Simulation summary

When cubic Mg₂Lu (Fd3̄m, cubic) is calculated with DFT (r2SCAN), the calculated band gap is 0.0 eV.
When triclinic Mn₃Lu₂O₆ (P1̄, triclinic) is calculated with DFT (r2SCAN), the calculated band gap is 1.5 eV.
We ran DD-r2SCANH with spin-orbit coupling on monoclinic YLiS₂ (C2/m, monoclinic) and found that its calculated band gap is 3.2 eV.
When tetragonal SnLa₂O (P4/nmm, tetragonal) is calculated with hybrid DFT (HSE06), the calculated band gap is 0.0 eV.
When X1-Y₂SiO₅ is calculated with hybrid DFT (HSE06), the calculated band gap is 6.5 eV. In experiments on Y2SiO5 (C2/c), the optical gap is 6.69 eV (8 K).
We ran hybrid DFT (HSE06) on CaMgCl4 (I41/a) and found that its calculated band gap is 6.8 eV.
When CaGaGeN3 (Cc) is calculated with hybrid DFT (HSE06), the calculated band gap is 3.9 eV.
We ran G0W0 with spin-orbit coupling on tetragonal Zn₃HgTe₄ (I4̄2m, tetragonal) and found that its calculated band gap is 1.5 eV.